Crystal, Symmetry, Method, Result, expt.
hexagonal yttrium aluminum titanium sulfide (Y₃AlTiS₇), "P6₃, No. 173", r²SCAN, mean Bader basin volume V_Bader of Y 14.7 Å^3; mean Bader basin volume V_Bader of Al 4.9 Å^3; mean Bader basin volume V_Bader of Ti 10.3 Å^3; mean Bader basin volume V_Bader of S 27.1 Å^3, -
La2MnIr3Sb4, P-4m2, r²SCAN, 5d orbital population per La atom (occupied states) 2.2; centroid of the occupied La 5d PDOS (EF = 0) -2.55 eV; 4f orbital population per La atom (occupied states) 0.2; centroid of the occupied La 4f PDOS (EF = 0) -1.62 eV; 3d orbital population per Mn atom (occupied states) 5.6; centroid of the occupied Mn 3d PDOS (EF = 0) -3.35 eV, -
monoclinic C₁₆H₂₀N₂, "P2₁/c, No. 14", r²SCAN+rVV10, distance between the nearest carbon and hydrogen atoms 1.08 Å; distance between the nearest carbon and nitrogen atoms 1.37 Å, -
orthorhombic Sr₂Ge₂Bi, "Cmmm, No. 65", r²SCAN+rVV10, average interband contribution to Im(ε) in the 800–2500 nm range 17, -
orthorhombic calcium tungsten oxide (CaWO₄), "Cmc2₁, No. 36", r²SCAN, distance between the nearest tungsten and oxygen atoms 1.80 Å; distance between the nearest calcium and oxygen atoms 2.32 Å, -
monoclinic lithium protactinium sulfide (Li₅PaS₅), "C2/m, No. 12", r²SCAN with spin–orbit coupling, Eg (r2SCAN+SOC) 1.92 eV, -
tetragonal Fe₃Pt₁₂Ga intermetallic, "P4/mmm, No. 123", r²SCAN, Fermi-level DOS projected onto Fe 3d orbitals (per eV per Fe atom) 0.30; Fermi-level DOS projected onto Pt 5d orbitals (per eV per Pt atom) 0.75; Fermi-level DOS projected onto Ga 4s orbitals (per eV per Ga atom) 0.039; Fermi-level DOS projected onto Ga 4p orbitals (per eV per Ga atom) 0.086, -
monoclinic Mg₃(TeO₃)₂Br₂, "C2/m, No. 12", r²SCAN+rVV10, slope of Eg versus pressure -127 meV/GPa; calculated band-gap deformation potential dE_g/d ln V 3.57 eV; bulk modulus 28.0 GPa, -
trigonal Zr₃C₂N, "P-3m1, No. 164", r²SCAN, second-order elastic constant C11 483 GPa; second-order elastic constant C12 120 GPa; second-order elastic constant C13 121 GPa; second-order elastic constant C33 473 GPa; second-order elastic constant C44 184 GPa; second-order elastic constant C14 4.2 GPa, -
orthorhombic Tb₃Ag₃Ga₈ intermetallic, "Immm, No. 71", r²SCAN, Fermi-level DOS projected onto Tb 5d orbitals (per eV per Tb atom) 0.41; Fermi-level DOS projected onto Ag 4d orbitals (per eV per Ag atom) 0.049; Fermi-level DOS projected onto Ga 4s orbitals (per eV per Ga atom) 0.029; Fermi-level DOS projected onto Ga 4p orbitals (per eV per Ga atom) 0.12, -
monoclinic palladium aluminum boride (Pd₈Al₂B), "C2/m, No. 12", r²SCAN, distance between the nearest palladium and boron atoms 2.10 Å; distance between the nearest palladium and aluminum atoms 2.46 Å, -
monoclinic Bi₂O₂(C₄O₄), "C2/m, No. 12", r²SCAN+rVV10, mh* along b 0.46 m0; hole mass 33° off the ab-plane normal 0.57 m0; hole eff. mass (33° from a) 5.6 m0, -
monoclinic PdN₂F₃, "C2/m, No. 12", r²SCAN+rVV10, effective mass of electrons along the crystallographic b axis 1.2 m0; effective electron mass at 3° to the ab-plane normal 16 m0; electron m* at 3° relative to the a axis 39 m0, -
orthorhombic thallium aluminum vanadium fluoride (TlAlVF₆), "Imma, No. 74", r²SCAN+U, maximum sphere-projected spin moment 2.26 μB; mean spin-splitting energy over the uppermost 1 eV of the occupied bands 0.007 eV; mean spin-splitting energy over the first 1 eV of the unoccupied bands 0.006 eV; energy by which the best altermagnetic configuration is favored over the best non-altermagnetic one 0.0 meV per magnetic atom, -
tetragonal ZrTaFeRu intermetallic, "P4mm, No. 99", r²SCAN, 4d orbital population per Zr atom (occupied states) 3.1; centroid of the occupied Zr 4d PDOS (EF = 0) -2.52 eV; 5d orbital population per Ta atom (occupied states) 3.9; centroid of the occupied Ta 5d PDOS (EF = 0) -3.03 eV; 3d orbital population per Fe atom (occupied states) 6.8; centroid of the occupied Fe 3d PDOS (EF = 0) -2.00 eV, -
tetragonal Cu₃Au₄In intermetallic, "I4/mmm, No. 139", r²SCAN, bulk elastic modulus 141 GPa, -
tetragonal platinum tin oxide (PtSnO₄), "I4₁md, No. 109", r²SCAN, energy above the ground-state hull 18 meV/atom; atomisation energy per atom 4.61 eV atom⁻¹; calculated density 9.10 g/cm^3; formation energy with SOC -1.242 eV atom⁻¹, -
monoclinic Pb₄VO₅(BO₃), "P2₁/c, No. 14", r²SCAN, absolute value of the nuclear quadrupole coupling constant of boron 2.62 MHz; B NQR frequency ν_NQR (highest line) 1.31 MHz, -
tetragonal calcium nickel palladium arsenide (CaNiPdAs₂), "I-4m2, No. 119", r²SCAN, avg. Bader charge (Ca) 1.43 e; avg. Bader charge (Ni) 0.01 e; avg. Bader charge (Pd) -0.41 e; avg. Bader charge (As) -0.52 e, -
monoclinic RbPu₂SbS₈, "Cm, No. 8", r²SCAN+rVV10 shifted to the HSE06 gap, 589 nm refractive index for polarization 5° off the c-axis 2.62; refractive index at 589 nm nearly normal to the bc plane 2.92; index of refraction along b at a wavelength of 589 nm 3.33, -
orthorhombic Sr₃Zn₂In₃ intermetallic, "Cmcm, No. 63", r²SCAN, Fermi-level DOS projected onto Sr 4d orbitals (per eV per Sr atom) 0.63; Fermi-level DOS projected onto Zn 3d orbitals (per eV per Zn atom) 0.011; Fermi-level DOS projected onto In 5s orbitals (per eV per In atom) 0.034; Fermi-level DOS projected onto In 5p orbitals (per eV per In atom) 0.96, -
monoclinic cesium rubidium silver arsenide (CsRbAgAs), "P2₁/m, No. 11", r²SCAN+rVV10, avg. Bader charge (Cs) 0.69 e; avg. Bader charge (Rb) 0.73 e; avg. Bader charge (Ag) -0.23 e; avg. Bader charge (As) -1.18 e, -
InRhF6, R-3, r²SCAN, second-order elastic constant C11 65.9 GPa; second-order elastic constant C12 7.7 GPa; second-order elastic constant C13 38.2 GPa; second-order elastic constant C33 92.3 GPa; second-order elastic constant C44 49.6 GPa; second-order elastic constant C14 -22.4 GPa, -
hexagonal sodium zinc arsenide (NaZn₄As₃), "P6₃/mmc, No. 194", r²SCAN, volume per atom 20.4 Å³ per atom, "NaZn4As3 (R-3m): volume = 20.61 Å³/atom (200 K, diffraction)"